First-principles data

1. InGaS2, 2D sheet: GGA-PBE calculated energy band gap 2.09 eV
2. YAl4N5 (C2/m, No. 12): DFT-LDA calculated energy band gap 1.74 eV
3. (001) Hf3C2N surface (I4/mmm, No. 139), d_slab = 6.9 Å: AM05 calculated energy band gap 0.00 eV
4. Mg2CdZn2Te5 (Imm2, No. 44): DFT-LDA calculated energy band gap 1.32 eV
5. (11-20) Al2CS surface (R3m, No. 160), d_slab = 8.6 Å: HSE calculated energy band gap 1.33 eV
6. Ta (Im-3m): rVV10 calculated energy band gap 0.00 eV; vs measured: band gap = 0 eV (a metal, no gap)
7. BiOBr (Pnma): HSE06@PBE calculated energy band gap 3.63 eV; vs measured: BiOBr (tetragonal layered BiOBr, P4/nmm): band gap = 2.79 eV (powder, UV-visible diffuse reflectance)
8. Zr2Ti3N5 (C2/m), (100) surface, 13.5 Å film: GGA-PBE calculated energy band gap 0.00 eV
9. InGaNSb (P3m1), (11-20) surface, 5.8 Å film: DFT-LDA calculated energy band gap 0.00 eV
10. Ag (silver), slab cut parallel to the (111) plane, approx. thickness 9 Å, Cu instead of the outermost Ag: DFT-LDA calculated energy band gap 0.00 eV
11. Zn2SeTe (Pmn21): GGA-PBEsol calculated energy band gap 0.79 eV; vs measured: ZnSe0.5Te0.5 (alloy, F-43m): band gap = 2.12 eV
12. In2Al3As3P2 (Imm2, No. 44): GGA-PBEsol calculated energy band gap 0.88 eV
13. tetragonal copper(I) iodide, 2D sheet, 3 layers thick: PBEsol+D3(BJ) calculated energy band gap 1.65 eV; vs measured: bulk CuI (cubic (Td)): band gap = 3.12 eV (single crystal, direct)
14. rhombohedral Bi2Se3 (R-3m), sheet, 1 layer: r²SCAN+D4 calculated energy band gap 1.27 eV; vs measured: Bi2Se3 (tetradymite-type, 6 quintuple layers, R-3m): optical gap = 0.5 eV (few layers, film, 6 layers, optical absorption)
15. (11-20) CaCuP surface (P63/mmc, No. 194), d_slab = 4.0 Å: GGA-PBEsol calculated energy band gap 0.93 eV; vs measured: CaCuP (hexagonal, planar Cu-P sheets, P63/mmc): band gap = 0.9 eV (film, optical transmission and reflection)
16. CsCdBr3 (cesium cadmium bromide) (P63/mmc, No. 194), (10-10) facet, d_slab = 6.8 Å: GGA-PBE calculated energy band gap 3.19 eV; vs measured: bulk CsCdBr3 (P63/mmc): optical gap = 4.1 eV (experimental value quoted from earlier work)
17. α-gallium oxide (R-3c, No. 167): PBEsol+D3(BJ) calculated energy band gap 2.73 eV; vs measured: band gap = 5.1 eV (α, corundum)
18. (100) PNbS4 surface (I-4, No. 82), d_slab = 11.3 Å: HSE (remark: doubtful: the cells may differ in a second way, such as a distortion that only some of them made, so their differences needn't come from the stated change) calculated energy band gap 1.66 eV
19. SiSn (P63/mmc): TPSS calculated energy band gap 0.36 eV
20. (010) VMo2GeSi5 surface (Cm, No. 8), d_slab = 9.0 Å: r²SCAN calculated energy band gap 0.00 eV
21. SiGeC2 (Cm): GLLB-SC calculated energy band gap 3.87 eV
22. Si2GeO6 (C2): HSE06@PBE calculated energy band gap 6.48 eV
23. 1T-HfSe2 (P-3m1): PBE0@PBE calculated energy band gap 1.68 eV; vs measured: band gap = 1.13 eV (CdI2 type, indirect, optical absorption)
24. Cd2SeS (R3m, No. 160): HSE06@PBE calculated energy band gap 1.42 eV